First-principles data

Within HISS, NbNi2Ru4Ta in I4/mmm, no. 139 (remark: without LO-TO splitting) is found to have an ω_max(Γ) of 274 1/cm.

Within r2SCAN+D3(BJ), AsSSi in P-1, no. 2 (+2.4% [100] uniaxial strain, lateral dimensions fixed) (remark: without LO-TO splitting) is found to have an ω_max(Γ) of 541 1/cm.

Mo2Ti3 in R-3m, no. 166 ((0001) in-plane biaxial strain of -1%) was studied in r2SCAN (remark: without LO-TO splitting), where its ω_max(Γ) equals 251 1/cm.

Within PET-MAD-S 1.6 (machine-learned potential), rock-salt CTi (+1% uniaxial deformation along [111]) (remark: without LO-TO splitting) is found to have an ω_max(Γ) of 465 1/cm.

Within r2SCAN, AlMn3Sn2 in Cmmm, no. 65 (remark: not the ground state; without LO-TO splitting) is found to have an ω_max(Γ) of 264 1/cm.

Within PBEsol, TaCr2N in Cmmm (remark: without LO-TO splitting) is found to have an ω_max(Γ) of 661 1/cm.

Within r2SCAN, Sc5C3N in P63mc (+4.5% shear strain between [0001] and [1-100]) (remark: without LO-TO splitting) is found to have an ω_max(Γ) of 701 1/cm.

Within r2SCAN, ordered Mg0.25Zn0.75O in Amm2, no. 38 (remark: without LO-TO splitting) is found to have an ω_max(Γ) of 594 1/cm.

Within r2SCAN, K3Na2P2Rb in P3m1, no. 156 (remark: without LO-TO splitting) is found to have an ω_max(Γ) of 186 1/cm.

Within r2SCAN, ordered Sr0.25Ba0.75S in R-3m, no. 166 (remark: without LO-TO splitting) is found to have an ω_max(Γ) of 253 1/cm.

Within PBEsol, MoPtRuTi in Ama2, no. 40 (remark: without LO-TO splitting) is found to have an ω_max(Γ) of 370 1/cm.

Ga2YZn2 in I4/mmm, no. 139 (at p = 4.5 GPa) was studied in PBEsol (remark: without LO-TO splitting), where its ω_max(Γ) equals 286 1/cm.

Cd2MgO6Zn3 in R3, no. 146 was studied in PET-OMat-S (machine-learned potential) (remark: without LO-TO splitting), where its ω_max(Γ) equals 544 1/cm.

Within PBEsol, TeZn in I4/m, no. 87 (remark: without LO-TO splitting) is found to have an ω_max(Γ) of 212 1/cm. As measured, TeZn (zinc blende, F-43m) has a highest zone-centre phonon of 177 cm⁻¹ (single crystal, 300 K, off-resonance Raman).

Bi2OSr4 in I4mm, no. 107 was studied in r2SCAN (remark: without LO-TO splitting), where its ω_max(Γ) equals 275 1/cm.

Within r2SCAN, Rb4KH5 in R-3m (remark: without LO-TO splitting) is found to have an ω_max(Γ) of 756 1/cm.